First-principles data

At the HSE06 level, Cs2LiGaCl6 (P-3m1) shows a calculated band gap E$_g$ of 4.94 eV.
At the PBEsol level, NaKSe (R-3m) (remark: doubtful: the cell is unstable against strain in DFT) shows a C11 of 19.76 GPa, a C12 of 31.77 GPa, a C13 of -3.19 GPa, a C33 of 24.64 GPa and a C44 of -22.08 GPa.
At the BEEF-vdW level, Cu1 Ga1 Mg2 Te4 (I$\bar{4}$2m) shows a calculated minimum vertical band gap of 0.837 eV.
At the r2SCAN level, Ag2La2ON3 (Pm) shows a lowest Γ-point phonon frequency excluding acoustic modes (imaginary reported as negative) of 54.05 cm⁻¹.
According to LDA+SOC, Ni1 Rh2 (Immm) (same cell size and shape as IrRh$_2$) has a net magnetization of 0.01 μ_B/atom.
According to PBEsol, Hf1 Ir2 Sc3 (Fmm2) has a Debye temperature from elastic wave velocities of 193.2 K.
At the B3LYP level, rock-salt PbSe (Fm-3m) (-3.6% uniaxial strain along [111]) shows a calculated minimum vertical band gap of 1.391 eV, a strain energy per atom of 6.521 meV/atom and a uniaxial tensile stress (negative in compression) of -1.739 GPa. Measurements on unstrained PbSe (rocksalt, Fm-3m) find a smallest direct gap of 0.29 eV (300 K).
According to HSE06, cubic zinc telluride (at a pressure of 6 GPa) has a calculated band gap E$_g$ of 2.76 eV. In experiments on ZnTe (F-43m) at ambient pressure, the band gap is 2.26 eV (298 K).
According to HSE06, Ba3V2O8 (R-3m) (at 12 GPa) has a calculated band gap E$_g$ of 5.56 eV. In experiments on Ba3V2O8 (R-3m) at ambient pressure, the band gap is 3.57 eV (powder, UV-vis diffuse reflectance).
At the SevenNet-l3i5 (machine-learned potential) level, Ca1 Ir2 Ti2 (I4/mmm) shows a C44 of 22.72 GPa, a Poisson's ratio from the Hill-averaged bulk and shear moduli of 0.418, an aggregate compressional wave velocity V$_P$ of 4.131 km/s, a polycrystalline shear wave velocity of 1.549 km/s and a Debye temperature from elastic wave velocities of 193.4 K.
According to PET-MAD-S 1.6+D3(BJ) (machine-learned potential), B2 Br5 Cl1 (Pm) (at a pressure of 4 GPa) has a lowest Γ-point phonon frequency excluding acoustic modes (imaginary reported as negative) of 52.38 cm⁻¹.
At the rMS-RPBEl level, Zn2PtO4 (Cmmm) (remark: doubtful) shows a hole effective mass m$_h$* harmonically averaged over directions of 1.070 m0.